Computed values

Calculations on tetragonal RuCoCuAl [P4mm] ([001]–[110] shear strain: +2.25%) with PET-OMat-S (machine-learned potential) yield an E<sub>strain</sub> of 2.552 meV atom⁻¹ and a shear component of the stress tensor of 2.938 GPa.
Calculations on Ru4FeAl3 [P4/mmm] (-2.25% uniaxial strain along [001], other dimensions held) with DFT-PBEsol yield a magnetic moment per atom of 0.00 Bohr magnetons per atom.
Calculations on cubic Ti<sub>6</sub>InBi [Pm-3] with DFT-r2SCAN yield a polycrystalline Poisson's ratio ν (Hill average) of 0.387, a longitudinal sound speed in the polycrystalline material of 4.694 km/s, a polycrystalline shear wave velocity of 2.012 km/s and a Debye temperature (elastic) of 257.1 K.
With PET-OMat-S (machine-learned potential), we obtain for trigonal Co<sub>6</sub>PtNi<sub>2</sub> [P-3m1] an elastic constant C<sub>44</sub> of 83.87 GPa, a polycrystalline Poisson's ratio ν (Hill average) of 0.262, a longitudinal sound speed in the polycrystalline material of 5.434 km/s, a polycrystalline shear wave velocity of 3.087 km/s and a Debye temperature (elastic) of 451.5 K.
With DFT-r2SCAN, we obtain for trigonal YSc<sub>2</sub>S<sub>3</sub> [P-3m1] a formation enthalpy of -2.16 eV per atom.
Calculations on orthorhombic CCl<sub>4</sub> [Fdd2] with PBEsol+D3 yield a calculated bandgap of 4.05 eV.
Calculations on cubic NbV<sub>4</sub>Rh [F-43m] with DFT-PBEsol yield a density of states N(E) averaged over approximately E<sub>F</sub> ± 0.2 eV of 1.255 states/eV per atom.
With DFT (LDA), we obtain for triclinic Cd<sub>2</sub>SiGeP<sub>3</sub>As [P1] a V/N of 21.8 Å3/atom.
Calculations on zircon-type USiO<sub>4</sub> with DFT-HSE06 (remark: doubtful) yield a calculated bandgap of 2.74 eV.
Calculations on orthorhombic SnCl<sub>2</sub> [Pnma] (at the lattice parameters of SnBr<sub>2</sub>) with evGW@r²SCAN yield a calculated bandgap of 4.89 eV. Measurements on unstrained SnCl2 (Pnma) find a band gap of 3.9 eV.
With PBEsol+SOC, we obtain for cubic TaPt [Pm-3m] a calculated bandgap of 0.00 eV. Experiment gives TaPt (phase not stated) a band gap of 0 eV (a metal, no gap).
With DFT (LDA), we obtain for cubic CrIr<sub>3</sub> [Pm-3m] (-0.75% axial strain in the [111] direction) a V/N of 13.2 Å3/atom.
With DFT-PBEsol, we obtain for tetragonal ZnSnSb<sub>2</sub> [I-42d] (+3% axial strain in the [100] direction) an E<sub>strain</sub> of 3.773 meV atom⁻¹ and a longitudinal stress in uniaxial tension (+) or compression (−) of 1.375 GPa.
Calculations on hexagonal FeCoSn [P6<sub>3</sub>/mmc] with DFT-PBEsol yield a magnetic moment per atom of 1.03 Bohr magnetons per atom. When it is measured, the saturation moment per atom is 0.8567 μB (polycrystal, 5 K, SQUID magnetometry).
With PET-OMAD-S (machine-learned potential), we obtain for monoclinic Cu<sub>2</sub>HgHfS<sub>3</sub>Se [Cm] a lowest optical phonon frequency at Γ (imaginary shown as negative) of 35.31 cm^-1.
With DFT-PBEsol, we obtain for Cs2ScRuO6 [Fm-3m] a V/N of 13.6 Å3/atom.
Calculations on tetragonal CaAuP [I-4m2] with DFT-PBEsol yield an incompressibility of 81 GPa.
With BLYP, we obtain for rhombohedral KCN [R3m] (P = 10 GPa) a conduction-band effective mass of 0.79 mₑ.
Calculations on In3Al4P4As3 [R3m] (at 4.5 GPa) with DFT-HSE06 yield a calculated lowest direct bandgap of 1.851 eV.
Calculations on monoclinic Li<sub>5</sub>IrO<sub>4</sub> [C2/m] with TM (remark: doubtful: it includes the strain energy of another functional's geometry) yield a formation enthalpy of -1.59 eV per atom.
Calculations on In3As2Sb [P-3m1] (-2.4% uniaxial strain along [0001]) with MS-B86bl yield a calculated bandgap of 0.00 eV.
With TASK, we obtain for tetragonal AgAlGeS<sub>4</sub> [I-4] (-2% axial strain in the [001] direction) a strong optical absorption onset E<sub>onset</sub> at 10 μm⁻¹ of 3.547 eV, a 589 nm reflectivity of 16.27 %, an index of refraction at 589 nm of 2.352, a k (589 nm) of 0.000, an index of refraction at 193 nm of 2.661 and a k (193 nm) of 1.466.
With rMS-RPBEl, we obtain for monoclinic Ba<sub>2</sub>Bi<sub>2</sub>O<sub>7</sub> [C2/m] a strong optical absorption onset E<sub>onset</sub> at 10 μm⁻¹ of 2.033 eV, a 589 nm reflectivity of 22.89 %, an index of refraction at 589 nm of 2.659, a k (589 nm) of 0.636, an index of refraction at 193 nm of 1.736 and a k (193 nm) of 0.257.
With vdW-DF2, we obtain for tetragonal Sc<sub>2</sub>Ru<sub>4</sub>GaIn [P4/mmm] a density of states N(E) averaged over approximately E<sub>F</sub> ± 0.2 eV of 1.262 states/eV per atom.
Calculations on trigonal LaEu<sub>2</sub>Al<sub>6</sub>Ge<sub>6</sub> [P-31m] with DFT-r2SCAN yield a magnetic moment per atom of 0.94 Bohr magnetons per atom.
Calculations on Mn2CoInN [P4/mmm] with DFT-r2SCAN yield a density of states N(E) averaged over approximately E<sub>F</sub> ± 0.2 eV of 0.716 states/eV per atom, a spin polarisation near the Fermi level of -62.63 % and a maximum local spin moment of 2.977 μB.
Calculations on In3GaNAs3 [R3m] (at 2 GPa) with DFT-r2SCAN yield an a-axis lattice constant of 4.031 Å, a lattice parameter c of 40.00 Å, a ρ of 5.780 g/cm^3, an avg. NN distance r<sub>NN</sub> of 2.412 Å, a shortest center-to-vertex distance in the In coordination polyhedron of 2.143 Å and a longest In–neighbour distance in the first coordination sphere of 2.593 Å.
With DFT-r2SCAN, we obtain for trigonal IrPt<sub>4</sub>Ag<sub>3</sub> [P3m1] a magnetic moment per atom of 0.14 Bohr magnetons per atom.
With HSE06+D3, we obtain for tetragonal SiH<sub>8</sub> [I-4m2] (P = 0.5 GPa) an a-axis lattice constant of 5.165 Å, a lattice parameter c of 7.173 Å, a ρ of 0.627 g/cm^3, an avg. NN distance r<sub>NN</sub> of 1.154 Å, a shortest center-to-vertex distance in the Si coordination polyhedron of 1.481 Å and a longest Si–neighbour distance in the first coordination sphere of 1.481 Å.
Calculations on orthorhombic BaCuSO [Pmmm] (uniaxial [001] strain of +1.5%, laterally clamped) with PBEsol+DMFT yield a highest long-lived on-site d-electron moment in the paramagnetic (PM) phase of 0.010 μB, an instantaneous d-shell moment (maximum over sites) of 0.358 μB and a quasiparticle mass enhancement 1/Z of 1.001.
With DFT (LDA), we obtain for orthorhombic Nb<sub>5</sub>Ru [Cmmm] a density of states N(E) averaged over approximately E<sub>F</sub> ± 0.2 eV of 0.771 states/eV per atom.
With DFT-PBEsol, we obtain for orthorhombic FePtB<sub>2</sub> [Amm2] a density of states N(E) averaged over approximately E<sub>F</sub> ± 0.2 eV of 0.434 states/eV per atom, an average band velocity magnitude at E<sub>F</sub> of 3.284 10⁵ m/s, a spin polarisation near the Fermi level of -15.68 % and a maximum local spin moment of 1.186 μB.